Calculated properties

| Crystal | Space group | System | Theory | Remark | Average volume per atom [Å³/atom] | measured |
|---|---|---|---|---|---|---|
| TaVS5 | Pm | at 3 GPa | PBEsol | - | 18.9 | - |
| hafnium tantalum molybdenum carbide HfTaMoC3 | C2/c | -1% uniaxial strain along [010] | PET-MAD-S 1.6 (machine-learned potential) | - | 11.1 | - |
| barium strontium tantalum oxide BaSrTa2O6 | P4/mmm | +0.8% uniaxial strain along [100] | PBEsol | - | 13.4 | - |
| hcp tin | P63/mmc | - | PBE+D3(BJ) | - | 26.5 | Sn (I41/amd): volume = 27.05 Å³/atom (diffraction) |
| ordered Sn0.25Ge0.75Se2 | P-4 | - | LDA | doubtful: it relaxed to a cell whose proportions differ from the given one's by over 8% | 25.7 | - |
| zinc-blende gallium antimonide | F-43m | -0.75% uniaxial strain along [110] | PET-MAD-S 1.6 (machine-learned potential) | - | 28.8 | - |
| In5P2As2Sb | R3m | - | GFN1-xTB (tight binding) | - | 28.5 | - |
| FeCoNi intermetallic | P3m1 | -1% uniaxial strain along [0001] | MACE-MPA-0 (machine-learned potential) | - | 11.3 | - |
| β-Ge3N4 | P63/m | - | PET-OMAD-S (machine-learned potential) | - | 12.4 | - |
| Ni | Fm-3m | started as Fmmm | MACE-MPA-0 (machine-learned potential) | - | 10.9 | volume = 10.94 Å³/atom (diffraction) |
| ordered Ga0.5Al0.5Sb | P-4m2 | - | MS2 | - | 28.9 | - |
| Sn3Si4Ge7 | R3m | - | PET-MAD-S 1.6 (machine-learned potential) | - | 24.5 | - |
| beta-tin-type InSb | I-4m2 | -1% biaxial strain in the (001) plane | PET-OMAD-S (machine-learned potential) | - | 26.4 | unstrained InSb (F-43m): volume = 33.85 Å³/atom (diffraction) |
| BAlP2 | P-4m2 | - | LDA | - | 15.4 | - |
| indium gallium aluminum phosphide In2GaAl2P5 | Cm | -2% biaxial strain in the (001) plane | GFN1-xTB (tight binding) | - | 22.8 | - |
| strontium bismuth tantalum oxide Sr2BiTaO6 | R-3 | +2% biaxial strain in the (0001) plane | optB88-vdW | - | 15.4 | - |